DFT results

Q: What does hybrid DFT (HSE06) give for rhombohedral ordered Mg0.5Zn0.5O(11-20) in R-3m (4.6 Å thick film)?
A: The E_vac − E_VBM is 5.27 eV.

Q: What does DFT-PBE give for Y substituting for Zr in C15 ZrMo2 in Fd-3m (1 in 8)?
A: The ΔE_sub is 0.80 eV.

Task: estimate the DFT-PBEsol result for a neutral O vacancy (next to 1 Cu and 3 In) in CuInAlO4 in R3m (28-atom cell).
Answer: mean radial shift ⟨Δr⟩ of the defect's first neighbours (negative if inward) -0.234 angstrom and largest atomic shift in the host crystal 0.627 angstrom

Task: estimate the DFT-PBEsol result for rhombohedral MgZrO3 in R3c.
Answer: theoretical band gap 4.61 eV

Measurements on WN2 (R-3m) find a volume of 13.18 Å³/atom (diffraction).
Q: What does DFT-PBE give for hexagonal WN2 in P63/mmc?
A: The mean atomic volume is 9.7 Å3/atom.

Task: estimate the DFT (r2SCAN) result for orthorhombic GaAl2P2As(100) in Imm2 (11.7 Å thick film) (remark: doubtful: it includes the strain energy of another functional's geometry).
Answer: surface energy γ 0.94 J/m²

Q: What does DFT-PBEsol give for neutral antisite iridium on the niobium sublattice (IrNb) in cubic Ta2NbIr in Fm-3m (cell size N_atoms = 32)?
A: The N(E) within ~0.4 eV of EF is 0.667 states/eV per atom.

Q: What does r²SCAN+D3(BJ) give for orthorhombic ordered TiSi0.5Ge0.5 in Pmmm (biaxially strained by -1.2% in the ordered crystal's own (100) plane)?
A: The N(E) within ~0.4 eV of EF is 0.555 states/eV per atom.

Task: estimate the r²SCAN+D4 result for a 2D sheet of rhombohedral ordered InSe0.5S0.5 in R3m (layer count 4) (remark: doubtful).
Answer: E_vac − E_VBM 5.78 eV

Task: estimate the DFT (LDA) result for zinc-blende SiC.
Answer: highest Γ-point phonon frequency of the simulation cell 834.2 cm-1 and mixing energy relative to C and Si in the Fd-3m structure -256.3 meV/atom

Q: What does DFT-PBE give for fluorite CdF2(111) in Fm-3m (9.5 Å thick film)?
A: The ⟨dNN⟩ is 2.379 angstrom, the geometric slab thickness excluding atomic radii is 7.979 angstrom and the minimum nearest-neighbour distance is 2.378 angstrom.

Task: estimate the DFT-PBE result for a neutral vacant oxygen site (VO) (4-fold site) in rhombohedral InAlO3 in R32 (cell size N_atoms = 40).
Answer: theoretical widest band gap in the vicinity of the Fermi level 2.074 eV and theoretical energy separation between the highest filled and lowest empty states 2.074 eV

Task: estimate the hybrid DFT (HSE06) result for the (11-20) surface of CaGa2As2 in R-3m (4.0 Å film).
Answer: E_vac − E_VBM 4.38 eV

Q: What does hybrid DFT (HSE06) give for thortveitite (Sc2Si2O7) in C2/m?
A: The theoretical widest band gap in the vicinity of the Fermi level is 6.453 eV and the theoretical energy separation between the highest filled and lowest empty states is 6.453 eV.

Task: estimate the r²SCAN+D4 result for rock-salt RbBr(110) in Fm-3m (12.4 Å thick film).
Answer: electron affinity χ 1.26 eV

Task: estimate the MACE-MPA-0+D3(BJ) (machine-learned potential) result for a neutral Bi vacancy (site 1 of 2) in PbBi2ZrO6 in R3 (30-atom cell, from the pure elements).
Answer: energy of formation 3.09 eV

Q: What does DFT (r2SCAN) give for orthorhombic MnCoP(010) in Pnma (3.4 Å thick film) (remark: doubtful)?
A: The vacuum work function is 4.32 eV.

Q: What does r²SCAN+D3(BJ)-ATM give for the (11-20) surface of InAlSbAs in P3m1 (10.9 Å film)?
A: The surface energy γ is 0.63 J/m².

Q: What does DFT-PBE give for rhombohedral GaF3 in R-3c?
A: The static εr is 6.7.

Task: estimate the DFT (r2SCAN) result for a 2D sheet of monoclinic ZrSnS2Se2 in Pm (thickness 1 layer) (remark: doubtful: it includes the strain energy of another functional's geometry).
Answer: ΔHf -1.01 eV atom⁻¹

Q: What does DFT-PBEsol give for rhombohedral Y2CO in R-3m (remark: doubtful)?
A: The N(E) within ~0.2 eV of EF is 0.128 states/eV per atom.

Task: estimate the DFT-PBEsol result for a neutral Si vacancy in TiSiGe in P2/c (24-atom cell).
Answer: N(E) within ~0.4 eV of EF 0.526 states/eV per atom

Task: estimate the PBE+D3 result for the (10-10) surface of wurtzite AlP in P63mc (10.0 Å film).
Answer: E_vac − E_VBM 5.68 eV

Task: estimate the DFT-PBEsol result for C54-TiSi2(001) (4.2 Å thick film).
Answer: surface energy γ 2.07 J/m²